Computed values

[DFT (PBEsol)] GeZrO₄ (P4̄m2): electron effective mass = 0.25 m_e
[DFT (PBE)] LiAlI₄, two-dimensional structure, fixed LiFeI₄ cell: valence band maximum below the vacuum level = 5.7 eV
[DFT (PBEsol)] Fe₂CoNi (Pmmm), biaxially strained by +1% in the (100) plane: mean atomic volume = 11 Å³ per atom
[PBE+D3(BJ)] LiCH₃O₃ (Pna2₁), biaxially strained by -1% in the (001) plane (remark: doubtful): directional harmonic mean hole mass ⟨1/m_h*⟩⁻¹ = 5.139 m_e
[DFT (PBEsol)] HfSnO₄ (Cmmm), biaxially strained by -2.25% in the (001) plane: wavenumber of the lowest-lying optical phonon at the Brillouin zone centre (negative if imaginary) = 81.56 cm⁻¹, orientationally averaged electronic relative permittivity ε_r,∞ = 4.508
[SevenNet-0 (machine-learned potential)] TiMo₂NiSi₄ (Pm) (remark: doubtful: it relaxed to a cell whose proportions differ from the given one's by over 8%): formation energy = -0.6 eV per atom
[MACE-MPA-0+D3(BJ) (machine-learned potential)] HfPtS₄ (P2/m), uniaxial [001] strain of -0.8%: mean atomic volume = 20 Å³ per atom
[MS2] BaSrHf₂O₆ (P4/mmm): calculated minimum direct energy gap = 4.170 eV
[DFT-LDA] beta-InSe (P63/mmc) (remark: doubtful: the gap is so narrow that the bands may be inverted): directional harmonic mean hole mass ⟨1/m_h*⟩⁻¹ = 0.086 m_e; vs lab value: InSe (3-layer polytype, R3m): hole mass = 0.73 m_e (in the basal plane, photoluminescence of acceptor levels)
[r2SCAN meta-GGA] cubic K2PtBr6 (Fm-3m): mean atomic volume = 31 Å³ per atom; vs lab value: volume = 30.80 Å³/atom (diffraction)
[PET-OMat-S (machine-learned potential)] CdHgZnS3 (P3m1) (remark: without LO-TO splitting): highest-frequency Γ mode without LO–TO splitting = 305 cm⁻¹
[GFN1-xTB (tight binding)] In₃Ga₂AlN₆ (Cm): Debye temperature (elastic) = 348.3 K
[DFT (PBE)] IrPtAl₂ (P4/mmm): cell length a = 2.898 Å, c-axis length = 6.805 Å, ρ_calc = 12.82 g/cc, average nearest-neighbor distance = 2.639 Å, d_min(Al–first shell) = 2.614 Å, longest Al–X distance (X = first-shell neighbor) = 2.898 Å
[r2SCAN meta-GGA] SnCdBi₄Te₈, two-dimensional structure (remark: doubtful): valence band maximum below the vacuum level = 5.5 eV
[DFT (PBE)] HfLiTeSe (R3m), at 8 GPa: mean atomic volume = 20 Å³ per atom
[PET-MAD-S 1.6+D3(BJ) (machine-learned potential)] HfSSe (P2/m): Voigt–Reuss–Hill shear modulus = 22.66 GPa, Young's modulus (Voigt–Reuss–Hill average) = 55.43 GPa
[PBE0] wurtzite CuI (P6₃mc): calculated minimum direct energy gap = 2.903 eV; vs lab value: CuI (γ, F-43m): band gap = 3.1 eV (direct)
[DFT-LDA] HfTiO₄ (I4̄m2), +1.5% biaxial strain parallel to (110), zero out-of-plane strain (remark: doubtful): directional harmonic mean hole mass ⟨1/m_h*⟩⁻¹ = 2.595 m_e
[PBE+D3(BJ)] Co₂SSe (P4mm): ρ_calc = 5.998 g/cc, average nearest-neighbor distance = 2.194 Å, cell length a = 3.598 Å, c-axis length = 4.895 Å, mean distance between the cobalt site and the 8 closest atoms = 2.388 Å
[AM05] rock-salt NaBr, -3.6% biaxial strain parallel to (001), zero out-of-plane strain: wavenumber of the lowest-lying optical phonon at the Brillouin zone centre (negative if imaginary) = 118.6 cm⁻¹, orientationally averaged electronic relative permittivity ε_r,∞ = 2.924, directionally averaged long-wavelength refractive index = 1.710, optical anisotropy Δn (n_e − n_o) = 0.003; vs lab value: unstrained NaBr (Fm-3m): refractive index = 1.6412 (at 589.3 nm); unstrained NaBr (NaCl type, Fm-3m): electronic permittivity = 2.62
[PET-OMat-S+D3(BJ) (machine-learned potential)] InGa₃Al₂N₆ (Cm) (remark: without LO-TO splitting): highest-frequency Γ mode without LO–TO splitting = 748 cm⁻¹
[HSE06 hybrid DFT] Mo2SeTe3, sheet, +1% uniaxial strain along a shortest lattice vector, other dimensions held: calculated band gap = 1.6 eV
[DFT (PBE)] MoTaW₂N₄ (P2/m), under 2.5 GPa: density of states within about 0.2 eV of the Fermi energy = 0.517 states/eV per atom
[DFT (PBEsol)] GeSi₂ (P3̄m1), uniaxial [11̄00] strain of +2.4%: wavenumber of the lowest-lying optical phonon at the Brillouin zone centre (negative if imaginary) = 69.55 cm⁻¹